Computed values

rock-salt CaTe (Fm-3m, No. 225)
functional: r2SCAN+rVV10
remark: without LO-TO splitting
maximum zone-center phonon frequency (no LO-TO splitting): 164 cm⁻¹

SrCa3F8 (Pm-3m)
functional: r2SCAN
remark: without LO-TO splitting
maximum zone-center phonon frequency (no LO-TO splitting): 398 cm⁻¹

C6H12MgO14P2 (P-1, No. 2)
functional: r2SCAN+rVV10
remark: without LO-TO splitting
maximum zone-center phonon frequency (no LO-TO splitting): 3663 cm⁻¹

Hf3ZrO8 (P-1)
functional: r2SCAN
remark: without LO-TO splitting
maximum zone-center phonon frequency (no LO-TO splitting): 765 cm⁻¹

MnO6SnZr (P42nm, No. 102)
functional: r2SCAN+U
remark: without LO-TO splitting
maximum zone-center phonon frequency (no LO-TO splitting): 778 cm⁻¹

BiO9P3 (P21/c, No. 14)
functional: r2SCAN
remark: without LO-TO splitting
maximum zone-center phonon frequency (no LO-TO splitting): 1317 cm⁻¹

Li4NpO5 (I4/m, No. 87)
functional: r2SCAN
remark: without LO-TO splitting
maximum zone-center phonon frequency (no LO-TO splitting): 707 cm⁻¹

O6SnV2 (P-31m, No. 162)
functional: r2SCAN
remark: has imaginary modes; without LO-TO splitting
maximum zone-center phonon frequency (no LO-TO splitting): 739 cm⁻¹

O2SScY (P4mm, No. 99)
functional: r2SCAN
remark: without LO-TO splitting
maximum zone-center phonon frequency (no LO-TO splitting): 572 cm⁻¹

K3ScP2 (Ibam)
functional: r2SCAN+rVV10
remark: without LO-TO splitting
maximum zone-center phonon frequency (no LO-TO splitting): 342 cm⁻¹

IrO6RuSr (P312, No. 149)
functional: r2SCAN
remark: without LO-TO splitting
maximum zone-center phonon frequency (no LO-TO splitting): 658 cm⁻¹

CuNaO (I4/mmm, No. 139)
functional: r2SCAN
remark: without LO-TO splitting
maximum zone-center phonon frequency (no LO-TO splitting): 605 cm⁻¹

sulvanite Cu3NbS4 (P-43m, No. 215)
functional: r2SCAN
remark: without LO-TO splitting
maximum zone-center phonon frequency (no LO-TO splitting): 433 cm⁻¹
observed: highest zone-centre phonon = 440 cm⁻¹ (infrared reflectivity)

BaCCuF2O3 (Pbcm, No. 57)
functional: r2SCAN
remark: without LO-TO splitting
maximum zone-center phonon frequency (no LO-TO splitting): 1564 cm⁻¹

calcium oxyapatite (Ca10O25P6)
functional: r2SCAN
remark: has imaginary modes; without LO-TO splitting
maximum zone-center phonon frequency (no LO-TO splitting): 1137 cm⁻¹

Ba3NF3 (P21/m)
functional: r2SCAN
remark: without LO-TO splitting
maximum zone-center phonon frequency (no LO-TO splitting): 379 cm⁻¹